{"compound": "In2AlBO6", "space_group": "R32", "method": "GGA-PBE", "energy of formation [eV per atom]": -1.99}
{"compound": "wurtzite BeO", "space_group": "P63mc", "system": "(11-20) surface, 5.4 Å film", "method": "SCAN", "ionization potential [eV]": 7.71}
{"compound": "AlB2-type TaB2", "space_group": "P6/mmm", "system": "P substituting for B, under +0.75% of biaxial strain in the (0001) plane, 25% P", "method": "LDA", "density of states within about 0.4 eV of the Fermi level [states/eV per atom]": 0.343}
{"compound": "As2BaSrZn", "space_group": "P3m1", "system": "(11-20) surface, 6.6 Å slab", "method": "PET-OMat-S (machine-learned potential)", "surface energy [J/m²]": 0.35}
{"compound": "pyrite-type ruthenium disulphide", "space_group": "Pa-3", "method": "r²SCAN", "volume [Å³ per atom]": 14.9, "observed": "volume = 14.72 Å³/atom (diffraction)"}
{"compound": "Ag2BrCl3Li2", "space_group": "R3m", "method": "PET-OMat-S (machine-learned potential)", "energy of formation [eV per atom]": -1.19}
{"compound": "B2NP", "space_group": "R3m", "system": "(11-20) surface, 7.3 Å slab", "method": "GGA-PBEsol", "ionization potential [eV]": 5.02}
{"compound": "In3Ga2AlP6", "space_group": "C2", "system": "(100) surface, 12.0 Å film", "method": "r²SCAN", "electron affinity [eV]": 4.02}
{"compound": "Be2GaTi3", "space_group": "P-3m1", "system": "(10-10) surface, 11.0 Å slab", "method": "r²SCAN", "remark": "doubtful: it includes the strain energy of another functional's geometry", "surface energy [J/m²]": 2.23}
{"compound": "Al2As2GaSb", "space_group": "P3m1", "system": "neutral v_As center (next to 1 Al and 3 Ga), 24-atom cell, chemical potentials of the pure elements", "method": "LDA", "remark": "doubtful", "defect formation energy [eV]": 2.72}
{"compound": "Ba5O6Sr", "space_group": "C2/m", "system": "neutral v_O center (next to 4 Ba and 2 Sr), 24-atom supercell", "method": "HSE", "remark": "doubtful: the moment doesn't fit the electron count, so bands are partly filled on this k-mesh", "calculated widest gap near the Fermi level [eV]": 2.129, "calculated gap between filled and empty levels [eV]": 0.000, "net spin moment of the cell [μB]": 1, "largest spin moment on one atom [μB]": 0.042}
{"compound": "ordered AlSe0.5S0.5", "space_group": "R3m", "system": "two-dimensional (2D) nanosheet, thickness 1 layer", "method": "HSE06@PBE", "remark": "doubtful", "ionization potential [eV]": 6.58}
{"compound": "FeNiB2", "space_group": "Pmc21", "system": "(010) surface, 3.9 Å film", "method": "GGA-PBEsol", "remark": "doubtful", "surface energy [J/m²]": 3.07}
{"compound": "CuF4In", "space_group": "C2/m", "method": "PBE+D4", "remark": "doubtful: it includes the strain energy of another functional's geometry", "energy of formation [eV per atom]": -1.92}
{"compound": "ordered Sn0.1Ge0.1Si0.8", "space_group": "R3m", "system": "neutral v_Si center (site 8 of 8), 30-atom supercell", "method": "LDA", "calculated gap between filled and empty levels [eV]": 0.000}
{"compound": "TiB", "space_group": "Pnma", "system": "Hf substituting for Ti, 25% Hf", "method": "GGA-PBE", "density of states within about 0.4 eV of the Fermi level [states/eV per atom]": 0.548}
{"compound": "ordered W0.5Mo0.5N", "space_group": "P3m1", "method": "GGA-PBE", "bulk modulus [GPa]": 279}
{"compound": "Ge3Si2Sn", "space_group": "Cmc21", "method": "GGA-PBEsol", "longitudinal speed of sound in a polycrystal [km/s]": 5.340, "transverse speed of sound in a polycrystal [km/s]": 3.166, "elastic Debye temperature [K]": 365.4}
{"compound": "LGSe", "space_group": "R3m", "system": "(11-20) surface, 4.1 Å slab", "method": "GGA-PBEsol", "calculated smallest direct gap [eV]": 2.576, "observed": "bulk LiGaSe2 (Pna21): band gap = 3.34 eV (single crystal, 298 K)"}
{"compound": "Mo2Se7TeW2", "space_group": "P3m1", "system": "Bi_Mo center (next to 6 Se), 1 out of 6", "method": "LDA", "remark": "doubtful", "net spin moment of the cell [μB]": 0.000, "largest spin moment on one atom [μB]": 0.000}
{"compound": "Al2Ga4N5P", "space_group": "P3m1", "system": "neutral v_Al center (next to 1 N), 36-atom supercell", "method": "r²SCAN+SOC", "density of states within about 0.4 eV of the Fermi level [states/eV per atom]": 0.051}
{"compound": "alpha-iron", "system": "(110) surface, 17.7 Å slab", "method": "GGA-PBEsol", "work function [eV]": 4.97, "observed": "work function = 5.12 eV ((110) face)"}
{"compound": "tantalum(IV) sulfide", "system": "two-dimensional (2D) nanosheet, biaxial strain ε∥ = +4%", "method": "GGA-PBEsol", "work function [eV]": 6.07}
{"compound": "As2In3P", "space_group": "P3m1", "method": "GGA-PBE", "lattice constant a [Å]": 4.311, "lattice constant c [Å]": 10.57, "density [g/cm³]": 5.128, "mean distance to the nearest neighbour [Å]": 2.623, "shortest distance between two atoms [Å]": 2.581}